{"formula": "barium magnesium fluoride", "sg": "Cmc2_1", "experimental value": "bulk modulus = 60.65 GPa (orthorhombic, 293 K, adiabatic, Hill average of single-crystal constants, ultrasonic pulse)", "xc": "optB86b-vdW", "compression modulus [GPa]": 59}
{"formula": "chalcopyrite copper gallium sulfide", "experimental value": "bulk modulus = 96 GPa (chalcopyrite)", "xc": "r²SCAN, under hydrostatic pressure", "compression modulus [GPa]": 86}
{"formula": "Bi4Si3O12", "sg": "I-43d", "xc": "DFT-r2SCAN", "compression modulus [GPa]": 66}
{"formula": "Ni2SiO4", "sg": "Fd-3m", "experimental value": "bulk modulus = 214 GPa (spinel, powder, static compression XRD)", "xc": "PBEsol, Reuss's bound at 300 K, on the crystal relaxed again in that", "compression modulus [GPa]": 213}
{"formula": "delafossite palladium cobaltate", "experimental value": "bulk modulus = 224 GPa (3-layer polytype, powder, high-pressure XRD to 10 GPa)", "xc": "PBEsol, Reuss's bound, as under hydrostatic pressure", "compression modulus [GPa]": 226}
{"formula": "zinc-blende silicon carbide", "experimental value": "bulk modulus = 221 GPa (zinc-blende (B3, 3C), powder, 300 K, in situ synchrotron XRD)", "xc": "DFT-HSE06", "compression modulus [GPa]": 233}
{"formula": "sodium chloride", "experimental value": "bulk modulus = 24.1 GPa", "xc": "vdW-DF2", "compression modulus [GPa]": 27}
{"formula": "zirconium tungstate", "sg": "P2_13", "experimental value": "bulk modulus = 75.5 GPa (alpha, cubic, single crystal, 300 K, pulse-echo ultrasound)", "xc": "r²SCAN+rVV10", "compression modulus [GPa]": 101}
{"formula": "spinel manganese ferrite", "sg": "Fd-3m", "experimental value": "bulk modulus = 185 GPa (spinel)", "xc": "PBEsol, Reuss's bound at 300 K, on the crystal relaxed again in that", "compression modulus [GPa]": 161}
{"formula": "NaCrSi2O6", "sg": "C2/c", "experimental value": "bulk modulus = 127.5 GPa (single crystal, single-crystal X-ray P-V data to 9.28 GPa)", "xc": "PBE+U", "compression modulus [GPa]": 118}
{"formula": "tungsten tetraboride", "sg": "P6_3/mmc", "experimental value": "WB4 (hexagonal hP10, P63/mmc): bulk modulus = 262.5 GPa (single crystal, 295 K, single-crystal X-ray diffraction under pressure to 54 GPa)", "xc": "RPBE", "compression modulus [GPa]": 286}
{"formula": "L12 scandium trialuminide", "experimental value": "bulk modulus = 91.5 GPa (L12 ordered cubic, 298 K)", "xc": "DFT-r2SCAN", "compression modulus [GPa]": 94}
{"formula": "hexagonal close-packed zinc", "experimental value": "bulk modulus = 59.8 GPa (hcp, isothermal)", "xc": "revPBE+D3", "compression modulus [GPa]": 90}
{"formula": "YIG", "sg": "Ia-3d", "experimental value": "bulk modulus = 163.97 GPa (garnet, cubic, 293 K, adiabatic, from single-crystal elastic constants, ultrasonic pulse)", "xc": "PBE0", "compression modulus [GPa]": 165}
{"formula": "geikielite (magnesium titanate)", "experimental value": "bulk modulus = 161 GPa (single crystal, high-pressure single-crystal X-ray diffraction)", "xc": "RPBE, under hydrostatic pressure", "compression modulus [GPa]": 145}
{"formula": "wurtzite CdSe", "sg": "P63mc", "experimental value": "bulk modulus = 53 GPa (wurtzite)", "xc": "r²SCAN0", "compression modulus [GPa]": 54}